Task: estimate the hybrid DFT (HSE06) result for tetragonal copper indium diselenide (P-4m2).
Answer: calculated E<sub>g</sub> 0.69 eV
In experiments on CuInSe2 (phase not stated), the band gap is 1.04 eV (bulk).

Task: estimate the DFT (PBEsol) result for tetragonal Bi<sub>3</sub>O<sub>4</sub>Br (P4/mmm).
Answer: lowest zone-centre optic mode frequency (negative when imaginary) 55.23 1/cm, ε<sub>∞</sub> (isotropic average) 6.864, onset energy of strong light absorption (abs. coeff. 10/μm) 2.977 eV, spectral reflectance at 589 nm 25.01 %, refractive index n (λ = 589 nm) 3.000 and optical constant k at λ = 589 nm 0.041

Task: estimate the PET-MAD-S 1.6 (machine-learned potential) result for tetragonal CaZnO<sub>2</sub> (P-4m2).
Answer: lowest zone-centre optic mode frequency (negative when imaginary) 192.0 1/cm

Task: estimate the rSCAN result for α-silver aluminum oxide (-2.25% uniaxial strain along [1-100]).
Answer: calculated E<sub>g</sub>^dir 3.281 eV

Q: What does DFT (PBEsol) give for tetragonal Ta<sub>2</sub>Zr<sub>5</sub> (I4/mmm)?
A: The bulk modulus K is 109 GPa.

Q: What does DFT (r2SCAN) give for rhombohedral Pt<sub>3</sub>S<sub>2</sub> (R32)?
A: The lowest zone-centre optic mode frequency (negative when imaginary) is 97.55 1/cm.

Q: What does AM05+SOC give for cubic TaTiFe<sub>4</sub> (F-43m)?
A: The density of states N(E) averaged over approximately E<sub>F</sub> ± 0.2 eV is 1.179 states/eV per atom, the highest spin magnetic moment among all atomic sites is 1.721 μ_B and the highest atom-resolved orbital moment m<sub>L</sub> in absolute value is 0.074 μ_B.

Task: estimate the DFT (PBEsol) result for tetragonal ZrTiPd (P4/mmm).
Answer: density of states N(E) averaged over approximately E<sub>F</sub> ± 0.2 eV 0.746 states/eV per atom, shear modulus (VRH average) 48.89 GPa, Hill-averaged Young's modulus 131.7 GPa, stiffness matrix element C11 209.4 GPa, stiffness matrix element C12 95.98 GPa and stiffness matrix element C13 129.7 GPa

Task: estimate the r2SCAN+D3(BJ) result for triclinic H<sub>2</sub>InI<sub>2</sub>Br<sub>3</sub> (P1).
Answer: mean nearest-neighbour (NN) separation for bromine 2.176 Å

Q: What does PBEsol+D3(BJ) give for rhombohedral In<sub>3</sub>Al<sub>4</sub>P<sub>7</sub> (R3m) (+3.6% uniaxial strain along [1-100])?
A: The calculated E<sub>g</sub> is 0.99 eV.

Task: estimate the DFT (PBEsol) result for tetragonal LaRu<sub>2</sub>Si<sub>2</sub>B (P4/mmm).
Answer: average volume per atom 15.3 Å^3/atom

Task: estimate the PBEsol+SOC result for orthorhombic Ir<sub>2</sub>CoCuAl<sub>4</sub> (C222).
Answer: density of states N(E) averaged over approximately E<sub>F</sub> ± 0.2 eV 0.601 states/eV per atom, highest spin magnetic moment among all atomic sites 0.985 μ_B and highest atom-resolved orbital moment m<sub>L</sub> in absolute value 0.083 μ_B

Q: What does DFT (r2SCAN) give for scheelite-type LuVO4 (I41/a) (at 20 GPa) (remark: without LO-TO splitting)?
A: The ω<sub>max</sub>(Γ) is 898 1/cm.
Measurements on LuVO4 (I41/a) at ambient pressure find a highest zone-centre phonon of 830 cm⁻¹ (Raman).

Q: What does PBEsol+D3 give for rhombohedral lithium indium sulfide (R-3m)?
A: The electron effective mass m* is 0.45 m₀.

Q: What does DFT (PBEsol) give for rhombohedral La<sub>3</sub>FeBi (R3m) (-2% biaxial strain in the (0001) plane)?
A: The density of states N(E) averaged over approximately E<sub>F</sub> ± 0.2 eV is 0.858 states/eV per atom, the strain energy is 8.454 meV atom⁻¹ and the mean in-plane normal stress in the tension-positive convention is -2.458 GPa.

Task: estimate the DFT (PBEsol) result for cubic Cu<sub>2</sub>P (Fm-3m).
Answer: bulk modulus K 140 GPa

Task: estimate the hybrid DFT (HSE06) result for Ag3Si (P63/mmc).
Answer: density of states N(E) averaged over approximately E<sub>F</sub> ± 0.2 eV 0.223 states/eV per atom

Task: estimate the rVV10 result for trigonal Re<sub>2</sub>SSe<sub>3</sub> (P-3m1).
Answer: density of states N(E) averaged over approximately E<sub>F</sub> ± 0.4 eV 0.698 states/eV per atom, shear modulus (VRH average) 21.84 GPa, Hill-averaged Young's modulus 56.93 GPa, stiffness matrix element C11 141.8 GPa, stiffness matrix element C12 3.82 GPa and stiffness matrix element C13 31.79 GPa

Q: What does GW (G0W0 from r2SCAN) give for cubic Hf3N4 (I-43d) (+1.5% uniaxial strain along [110])?
A: The calculated E<sub>g</sub> is 1.59 eV.
In experiments on unstrained Hf3N4 (I-43d), the band gap is 2.05 eV (soft X-ray absorption and emission spectroscopy).

Task: estimate the DFT (r2SCAN) result for rhombohedral Rb<sub>4</sub>PI (R-3m).
Answer: average volume per atom 50.4 Å^3/atom

Task: estimate the DFT (r2SCAN) result for tetragonal Li<sub>2</sub>GeN<sub>2</sub> (I4/mmm).
Answer: ΔE<sub>f</sub> -0.13 eV atom⁻¹

Q: What does DFT (r2SCAN) give for orthorhombic Zn<sub>3</sub>TeO<sub>2</sub> (Cmc2<sub>1</sub>)?
A: The mean Te–neighbor distance (4 nearest neighbors) is 2.664 Å.

Task: estimate the DFT (r2SCAN) result for rhombohedral SrThF<sub>6</sub> (R-3).
Answer: lowest zone-centre optic mode frequency (negative when imaginary) 25.19 1/cm

Task: estimate the mBJ result for orthorhombic InGaAs<sub>2</sub>O<sub>8</sub> (Immm).
Answer: m<sub>h</sub>* (harmonic average over directions) 1.788 m₀